With PBE, we obtain for Ga3InN (Pm-3m) a mean atomic volume of 17.8 Å^3/atom. Calculations on B2 MgAg (Pm$\bar{3}$m, #221) (2.5 GPa) with LDA yield a mean atomic volume of 16.5 Å^3/atom. Experiment gives MgAg (Pm-3m) at ambient pressure a volume of 17.64 Å³/atom (diffraction). Calculations on tetragonal TaWGe$_4$ (P4/mmm, #123) with r2SCAN yield a mean atomic volume of 15.5 Å^3/atom. Calculations on diamond-cubic Ge (Fd-3m) (at 1 GPa) with SCAN yield a mean atomic volume of 22.4 Å^3/atom. In the lab, Ge (Fd-3m) at ambient pressure shows a volume of 22.64 Å³/atom (298 K, diffraction). With PET-OMat-S (machine-learned potential), we obtain for tetragonal LiBSiO$_4$ (I$\bar{4}$, #82) (5 GPa) a mean atomic volume of 9.3 Å^3/atom. Experiment gives LiBSiO4 (I-4) at ambient pressure a volume of 9.29 Å³/atom (diffraction). With PET-OMAD-S (machine-learned potential), we obtain for tetragonal RuCuTi$_2$ (P4/mmm, #123) a mean atomic volume of 14.1 Å^3/atom. With PBE, we obtain for calcite-type cadmium carbonate a mean atomic volume of 12.0 Å^3/atom. Experimentally, it has a volume of 11.39 Å³/atom (diffraction). With PBEsol, we obtain for LiZnP (F-43m) a mean atomic volume of 15.2 Å^3/atom. As measured, it has a volume of 16.08 Å³/atom (diffraction). Calculations on CaF2-type nickel disilicide (8 GPa) with PET-OMAD-S (machine-learned potential) yield a mean atomic volume of 12.5 Å^3/atom. In experiments on NiSi2 (Fm-3m) at ambient pressure, the volume is 13.17 Å³/atom (diffraction). With PBE, we obtain for trigonal BeCdZnTe$_3$ (P3m1, #156) a mean atomic volume of 29.1 Å^3/atom. Calculations on C (Fd-3m) (at 6 GPa) with LCBOP (force field) yield a mean atomic volume of 5.6 Å^3/atom. As measured, C (Fd-3m) at ambient pressure has a volume of 5.67 Å³/atom (303 K, diffraction). With PBEsol, we obtain for cubic Ti$_2$RuAl (Fm$\bar{3}$m, #225) a mean atomic volume of 14.9 Å^3/atom. With r2SCAN, we obtain for trigonal AlBPSb (P3m1, #156) a mean atomic volume of 19.5 Å^3/atom. Calculations on tetragonal Sr$_2$ZnN$_2$ (I4/mmm, #139) (10 GPa) with PET-OMat-S (machine-learned potential) yield a mean atomic volume of 17.3 Å^3/atom. Experimentally, Sr2ZnN2 (I4/mmm) at ambient pressure has a volume of 19.24 Å³/atom (diffraction). Calculations on rhombohedral Al$_2$NP (R$\bar{3}$m, #166) with PBEsol yield a mean atomic volume of 11.8 Å^3/atom. Calculations on hawleyite (cadmium sulfide) (2 GPa) with SCAN yield a mean atomic volume of 24.3 Å^3/atom. As measured, CdS (F-43m) at ambient pressure has a volume of 24.81 Å³/atom (diffraction). Calculations on L10 CuPd (P4/mmm) with PBEsol yield a mean atomic volume of 13.0 Å^3/atom. Experimentally, CuPd (Pm-3m) has a volume of 13.34 Å³/atom (diffraction). With r2SCAN, we obtain for B1 lithium chloride (biaxially strained by -1.5% in the (110) plane) a mean atomic volume of 16.1 Å^3/atom. Experiment gives unstrained LiCl (Fm-3m) a volume of 17.00 Å³/atom (diffraction). With PET-OMat-S (machine-learned potential), we obtain for trigonal ordered Sc$_{0.5}$Al$_{0.5}$N (P3m1, #156) (biaxially strained by -4.5% in the (0001) plane) a mean atomic volume of 12.0 Å^3/atom. With SCAN, we obtain for tetragonal iridium oxide (P4$_2$/mnm, #136) a mean atomic volume of 10.6 Å^3/atom. Measurements on it find a volume of 10.68 Å³/atom (diffraction). Calculations on trigonal HfMoCP (P3m1, #156) with PW91 yield a mean atomic volume of 13.9 Å^3/atom. Calculations on rock-salt barium telluride (-0.75% uniaxial strain parallel to [110]) with LDA yield a mean atomic volume of 40.4 Å^3/atom. In experiments on unstrained BaTe (Fm-3m), the volume is 42.62 Å³/atom (diffraction). With PBEsol, we obtain for tetragonal PtAl$_4$ (I4/mmm, #139) a mean atomic volume of 15.5 Å^3/atom. With PBEsol, we obtain for Ti2InC (P63/mmc) (at 5 GPa) a mean atomic volume of 14.2 Å^3/atom. With PET-MAD-S 1.6 (machine-learned potential), we obtain for WMoSi4 (Cmmm) a mean atomic volume of 13.3 Å^3/atom. Calculations on CsRb3Br4 (Pm-3m) with LDA yield a mean atomic volume of 38.8 Å^3/atom. With LDA, we obtain for Sn3Se2Te (P-3m1) a mean atomic volume of 27.0 Å^3/atom. With rev-vdW-DF2, we obtain for cubic sodium oxide (Fm$\bar{3}$m, #225) (7.5 GPa) a mean atomic volume of 12.6 Å^3/atom. In experiments on Na2O (Fm-3m) at ambient pressure, the volume is 14.25 Å³/atom (diffraction). With LDA, we obtain for rhombohedral thallium bismuth telluride (R$\bar{3}$m, #166) a mean atomic volume of 32.3 Å^3/atom. With r2SCAN, we obtain for ThCr2Si2-type BaRu$_2$As$_2$ (I4/mmm, #139) a mean atomic volume of 21.5 Å^3/atom. With LDA, we obtain for tetragonal ZrTa$_2$C$_3$ (I4/mmm, #139) a mean atomic volume of 11.3 Å^3/atom. Calculations on cubic zinc oxide (F$\bar{4}$3m, #216) (biaxially strained by -0.75% in the (001) plane) with PBEsol yield a mean atomic volume of 11.8 Å^3/atom. In experiments on unstrained ZnO (P63mc), the volume is 11.90 Å³/atom (293 K, diffraction).